Computed values

Hg2STe (P-4m2) | PET-OMat-S (machine-learned potential) | lowest optical phonon frequency at Γ (imaginary shown as negative): 18.85 cm-1
ZnNaCO₃F (P6̄m2) | vdW-DF-cx | atomic volume: 11.4 A^3/atom
AuNa₅O₂S (P4/mmm), ε_biax = -2.4% in the (001) plane, all other strains zero | PET-OMAD-S (machine-learned potential) | energy difference ΔE with respect to the unstrained lattice: 6.163 meV/atom | avg. in-plane stress (+ = tension): -2.257 GPa
V₄S₃Se₃Te₂ (Pm) | LAK | total magnetic moment per atom: 0.32 μB/atom
Mo₃WS₇Se (P3m1), -4.5% [11̄00] uniaxial strain | PBE+D3(BJ) | mean strain normal to the load axis: 0.865 %
Ta₂NaLiO₆ (P4/mmm) | GGA-PBE | bulk modulus: 196 GPa
Y2CrMnO6 (P21/c) | r2SCAN meta-GGA | largest local spin magnetic moment μ_spin: 3.750 μ_B
B2 AlNi (Pm3̄m), +1% [111] uniaxial strain | GGA-PBE | a: 2.898 Å | density ρ: 5.846 g/cm³ | mean nearest-neighbour (NN) spacing: 2.503 Å | distance from aluminum to the closest atom in its first coordination shell: 2.503 Å | longest Al bond length in the first coordination shell: 2.530 Å | mean strain normal to the load axis: -0.192 % [expt.: unstrained AlNi (β, cP2, Pm-3m): a = 2.89 Å; unstrained AlNi (Pm-3m): density 5.9 g/cm³ (298 K)]
CoPdSi (P6̄2m) | GGA-PBEsol (remark: doubtful: it includes the strain energy of another functional's geometry) | formation energy from the elements: -0.55 eV atom⁻¹
ZnSiO₃ (C2/m), biaxially strained by -2.4% in the (010) plane | HSE06@PBE | calculated lowest direct band-gap energy E_dir: 4.890 eV
NbWMoS6 (Cm), -1.5% biaxial strain in the (010) plane | GFN1-xTB (tight binding) | N(E) within ~0.2 eV of EF: 0.604 states/eV per atom | energy difference ΔE with respect to the unstrained lattice: 2.908 meV/atom | avg. in-plane stress (+ = tension): -2.020 GPa
TiO₂-II | PBE0 | calculated lowest direct band-gap energy E_dir: 4.914 eV [expt.: TiO2 (anatase, I41/amd): smallest direct gap 3.98 eV (experiment quoted from earlier work)]